{"compound": "2H delafossite AgAlO2", "method": "HSE06", "theoretical band gap [eV]": 2.9, "observed": "AgAlO2 (Pna21): band gap = 2.95 eV (powder)"}
{"compound": "Ru21B6Sn2", "space_group": "Fm-3m", "method": "MACE-MPA-0 (machine-learned potential)", "formation energy [eV/atom]": -0.1}
{"compound": "Ag2PuCl6", "space_group": "No. 12", "method": "PBEsol+U+D4", "remark": "doubtful", "mean electron effective mass [m_e]": 4.50}
{"compound": "NbMo6Cr", "space_group": "Cmmm", "method": "SevenNet-0 (machine-learned potential)", "remark": "without LO-TO splitting", "highest zone-center phonon frequency [cm-1]": 210}